First-principles data

CuFeSb (P4/nmm, No. 129) by r²SCAN+rVV10 → average DOS within approximately ±0.2 eV of the Fermi level 0.372 states/eV per atom, spin polarization P close to the Fermi level -21.75 %, max. atomic spin moment m$_{s}$ 2.804 μ_B [measured: ordered moment 1.5 μB (for Fe, neutron powder diffraction)]
BaSb$_{2}$O$_{6}$ (P4/mmm, No. 123), -2% biaxial strain in the (001) plane by DFT (r2SCAN) → average DOS within approximately ±0.2 eV of the Fermi level 0.122 states/eV per atom, energy relative to the unstrained structure 12.88 meV/atom, avg. in-plane stress (+ = tension) -7.621 GPa
Sc$_{2}$Si (P$\bar{3}$m1, No. 164) by DFT (LDA) → average DOS within approximately ±0.2 eV of the Fermi level 1.291 states/eV per atom, average Fermi velocity 1.970 10⁵ m/s
Sc$_{2}$Pb (P6$_{3}$/mmc, No. 194) by HSE12+SOC → average DOS within approximately ±0.2 eV of the Fermi level 1.008 states/eV per atom
CoPdGe4 (R-3m) by DFT (r2SCAN) → average DOS within approximately ±0.2 eV of the Fermi level 0.318 states/eV per atom
LaAgAs (P$\bar{6}$m2, No. 187) by DFT (LDA) → average DOS within approximately ±0.2 eV of the Fermi level 0.781 states/eV per atom, average Fermi velocity 3.234 10⁵ m/s
TiPt$_{8}$ (I4/mmm, No. 139) by DFT-PBEsol → average DOS within approximately ±0.2 eV of the Fermi level 0.903 states/eV per atom
Ti$_{2}$Pt (I4/mmm, No. 139) by HSE03 → average DOS within approximately ±0.2 eV of the Fermi level 0.450 states/eV per atom, average Fermi velocity 6.138 10⁵ m/s
TaCu$_{2}$ (I4/mmm, No. 139) by HISS+SOC → average DOS within approximately ±0.2 eV of the Fermi level 0.627 states/eV per atom, average Fermi velocity 6.095 10⁵ m/s
Ir$_{2}$NiCuAl$_{4}$ (Cmmm, No. 65) by hybrid DFT (HSE06) → average DOS within approximately ±0.2 eV of the Fermi level 0.218 states/eV per atom, Voigt–Reuss–Hill shear modulus 88.50 GPa, VRH-averaged elastic modulus E 229.5 GPa, Poisson's ratio from the Hill-averaged bulk and shear moduli 0.297, v$_{L}$ (polycrystal) 5.568 km/s, polycrystalline shear wave velocity 2.994 km/s
Ni$_{2}$AuAl (P4/mmm, No. 123), on the lattice of Ni2AuGa by OFR2 (remark: doubtful: the average over energy may be far from the value at the Fermi level itself, and can even change the other way) → average DOS within approximately ±0.2 eV of the Fermi level 0.387 states/eV per atom
NbMo (Amm2, No. 38) by DFT (LDA) → average DOS within approximately ±0.2 eV of the Fermi level 0.648 states/eV per atom
ordered Hf$_{0.5}$Zr$_{0.5}$TiN (Pm, No. 6) by DFT-PBEsol → average DOS within approximately ±0.2 eV of the Fermi level 0.478 states/eV per atom, Voigt–Reuss–Hill shear modulus 102.4 GPa, VRH-averaged elastic modulus E 262.5 GPa, direction-averaged Drude plasma frequency 3.676 eV, ρ$_{0λ}$ averaged over transport directions 14.18 10⁻¹⁶ Ω m², Poisson's ratio from the Hill-averaged bulk and shear moduli 0.282
Ca3AuAl3Si2 (P-62m) by DFT (r2SCAN) (remark: doubtful) → average DOS within approximately ±0.2 eV of the Fermi level 0.160 states/eV per atom
SrAgSb (P$\bar{6}$m2, No. 187) by hybrid DFT (HSE06) → average DOS within approximately ±0.2 eV of the Fermi level 0.097 states/eV per atom
ordered Ba$_{0.5}$Sr$_{1.5}$Zn (P4mm, No. 99) by WC → average DOS within approximately ±0.2 eV of the Fermi level 0.846 states/eV per atom
Ti2NbSn (Cmcm) by DFT-PBEsol → average DOS within approximately ±0.2 eV of the Fermi level 0.905 states/eV per atom, Voigt–Reuss–Hill shear modulus 60.15 GPa, VRH-averaged elastic modulus E 157.6 GPa, Poisson's ratio from the Hill-averaged bulk and shear moduli 0.310, v$_{L}$ (polycrystal) 5.476 km/s, polycrystalline shear wave velocity 2.872 km/s
MnHgSe$_{2}$ (R$\bar{3}$m, No. 166) by WC → average DOS within approximately ±0.2 eV of the Fermi level 0.353 states/eV per atom, average Fermi velocity 3.429 10⁵ m/s, spin polarization P close to the Fermi level -37.38 %, max. atomic spin moment m$_{s}$ 2.592 μ_B
Hf$_{2}$SnSb$_{3}$ (P$\bar{4}$m2, No. 115), +0.75% biaxial strain in the (100) plane by AM05 → average DOS within approximately ±0.2 eV of the Fermi level 0.378 states/eV per atom
NiPtBi$_{2}$ (P$\bar{3}$m1, No. 164) by DFT (r2SCAN) → average DOS within approximately ±0.2 eV of the Fermi level 0.536 states/eV per atom, average Fermi velocity 7.611 10⁵ m/s
Mg$_{3}$CuAg$_{2}$ (P4/mmm, No. 123) by DFT (r2SCAN) → average DOS within approximately ±0.2 eV of the Fermi level 0.300 states/eV per atom, direction-averaged Drude plasma frequency 8.322 eV, free-carrier plasma energy in the ab plane 8.428 eV, Drude plasma energy ħω_p along the c axis 8.105 eV, ρ$_{0λ}$ averaged over transport directions 9.284 10⁻¹⁶ Ω m², resistivity–mean free path product in the basal plane 8.958 10⁻¹⁶ Ω m²
SrCdSn (P6$_{3}$mc, No. 186) by r²SCAN+rVV10+SOC → average DOS within approximately ±0.2 eV of the Fermi level 0.067 states/eV per atom
Ti$_{4}$AlSiC$_{2}$ (P$\bar{6}$m2, No. 187) by DFT (r2SCAN) → average DOS within approximately ±0.2 eV of the Fermi level 0.377 states/eV per atom
PdAl$_{2}$Se$_{4}$ (I$\bar{4}$2m, No. 121) by hybrid DFT (HSE06) → average DOS within approximately ±0.2 eV of the Fermi level 0.357 states/eV per atom